First-principles data

- cubic SnHg3S4 (P-43m): TM E_f -0.10 eV atom⁻¹
- cubic ScNi5 (F-43m), -0.8% (111) biaxial strain: PBEsol density of electronic states g(E) within roughly 0.2 eV on either side of the Fermi level 1.404 states/eV per atom, energy relative to the unstrained structure 1.628 meV atom⁻¹, direction-averaged in-plane stress σip (positive for tension) -2.870 GPa
- monoclinic Si4Ge3Sn (Cm): v2-sregTM calculated energy gap 0.00 eV
- monoclinic Ba4RhAsBrCl (P2/m): PBEsol (remark: doubtful) static relative permittivity 22.1
- Zn2SbN3 (Cmc21), on the lattice of Zn2PN3: M08-HX calculated minimum direct energy gap 5.559 eV [measured: Zn2SbN3 (alloy, P63mc): band gap 1.55 eV (film, 4.25 K, near-band-edge photoluminescence)]
- monoclinic Hg3Se2S (Cm): Stillinger-Weber (force field) volume 27.1 Å³ per atom
- orthorhombic YAgSSe (Cmm2), [010] axis strained uniaxially by +0.75%: r2SCAN+D3(BJ)-ATM (remark: without LO-TO splitting) highest Γ-point phonon frequency 304 1/cm
- rhombohedral V3Mo2 (R-3m): r²SCAN (remark: doubtful) ωp (basal plane) 5.435 eV